With G₀W₀@HSE06 with spin-orbit coupling, we obtain for CoBr2 (P-3m1, No. 164) (geometry from r2SCAN+U with rVV10 dispersion) a calculated band gap of 4.8 eV. Measurements on CoBr2 (P-3m1) find a band gap of 3.0 eV (film, 1 layer, scanning tunnelling spectroscopy).

With QSGW with the vertex, we obtain for Na2Ta4O11 (R-3c) (on the r2SCAN structure) a calculated band gap of 6.3 eV. Experimentally, it has a band gap of 4.3 eV (powder).

Calculations on As2O5 (P212121) with r2SCAN0 yield a calculated band gap of 5.2 eV.

With r2SCAN0, we obtain for InF3 (R-3c, No. 167) (at the r2SCAN geometry) a calculated band gap of 7.7 eV. Experiment gives it a band gap of 8.2 eV.

With r2SCANh, we obtain for K2AgVS4 (Fddd, No. 70) a calculated band gap of 2.2 eV.

Calculations on RbPb2Cl5 (P2_1/c, No. 14) with r2SCANh yield a calculated band gap of 4.7 eV. In the lab, it shows a band gap of 4.83 eV (monoclinic).

With r2SCAN0, we obtain for K2CuIn3Se6 (C2/c, No. 15) (based on the r²SCAN-rVV10 crystal structure) a calculated band gap of 2.8 eV.

With rev-vdW-DF2, we obtain for KEuGeS4 (P2_1, No. 4) a calculated band gap of 0.0 eV. Measurements on it find a band gap of 1.71 eV (monoclinic).